DFT results

At the DFT-PBEsol level, BeCu2SiS4 in Amm2 shows a cell volume per atom of 16.4 Å3/atom. According to DFT-r2SCAN, Pb2AuPdY4 in Pm, no. 6 (superlattice period 1 + 1) has a cell volume per atom of 26.2 Å3/atom. According to OFR2, ordered Ba0.5Ca0.5O2 in Cmmm, no. 65 (superlattice period 1 + 1) has a cell volume per atom of 14.3 Å3/atom. At the DFT-HSE06 level, BaEuZn4Si3Ge in Cm (2 + 2 superlattice) shows a cell volume per atom of 20.0 Å3/atom. At the DFT-HSE06 level, GaInAg2O4 in P2/c, no. 13 (superlattice period 2 + 2) shows a cell volume per atom of 13.4 Å3/atom. According to SevenNet-l3i5 (machine-learned potential), L12 Rh3V has a cell volume per atom of 13.9 Å3/atom. Experiment gives Rh3V (Pm-3m) a volume of 13.55 Å³/atom (diffraction). According to SOGGA, AlGa in C2/m (4 + 4 superlattice) has a cell volume per atom of 17.3 Å3/atom. According to DFT-PBEsol, PtCo3 in P4/mmm, no. 123 has a cell volume per atom of 11.7 Å3/atom. According to MS0, Zn4S2SeTe in P-4m2, no. 115 has a cell volume per atom of 22.4 Å3/atom. At the r²SCAN+D3(BJ) level, BiGaInAs in Pmm2, no. 25 (superlattice period 1 + 1) shows a cell volume per atom of 29.6 Å3/atom. At the DFT-PBEsol level, Ni3Ir3ZrHf in Pmm2, no. 25 (superlattice period 1 + 1) shows a cell volume per atom of 14.0 Å3/atom. At the PET-OMAD-S (machine-learned potential) level, GaZnPd4Zr2 in P-3m1, no. 164 (superlattice period 1 + 1) shows a cell volume per atom of 16.7 Å3/atom. According to DFT-PBEsol, MgSrO4 in C2, no. 5 has a cell volume per atom of 12.1 Å3/atom. According to PET-OMat-S (machine-learned potential), ZnAuPt2Sr2Ba2 in P-6m2, no. 187 (superlattice period 2 + 2) has a cell volume per atom of 37.1 Å3/atom. At the PET-OMat-S (machine-learned potential) level, RuCoFeGe in R-3m, no. 166 (superlattice period 2 + 2) shows a cell volume per atom of 12.7 Å3/atom. According to MACE-MPA-0 (machine-learned potential), HfZrNi4Si4 in Cmmm (1 + 1 superlattice) has a cell volume per atom of 13.7 Å3/atom. At the DFT-PBEsol level, Ta2Te2Se3S3 in C2 (2 + 2 superlattice) shows a cell volume per atom of 22.6 Å3/atom. According to SevenNet-0 (machine-learned potential), BaAg2 in P6/mmm has a cell volume per atom of 31.0 Å3/atom. In the lab, BaAg2 (Imma) shows a volume of 28.16 Å³/atom (diffraction). According to DFT-r2SCAN, LiPdAu in P-4m2 (2 + 2 superlattice) has a cell volume per atom of 18.0 Å3/atom. At the MEAM (force field) level, Fe2CoMn in P4/mmm, no. 123 (superlattice period 2 + 2) shows a cell volume per atom of 11.8 Å3/atom. According to rigid-ion Morse (force field), ordered Ba0.5Sr0.5O in P-6m2, no. 187 (superlattice period 1 + 1) has a cell volume per atom of 18.9 Å3/atom. According to PBEsol+D3(BJ)-ATM, NbTiC in P3m1, no. 156 (superlattice period 1 + 1) has a cell volume per atom of 12.9 Å3/atom. According to MACE-MPA-0 (machine-learned potential), RhCuCo4Ti2 in P4/mmm, no. 123 (superlattice period 2 + 2) has a cell volume per atom of 12.2 Å3/atom. According to DFT-HSE06, BeHgSiGeAs4 in P2 (2 + 2 superlattice) has a cell volume per atom of 21.8 Å3/atom.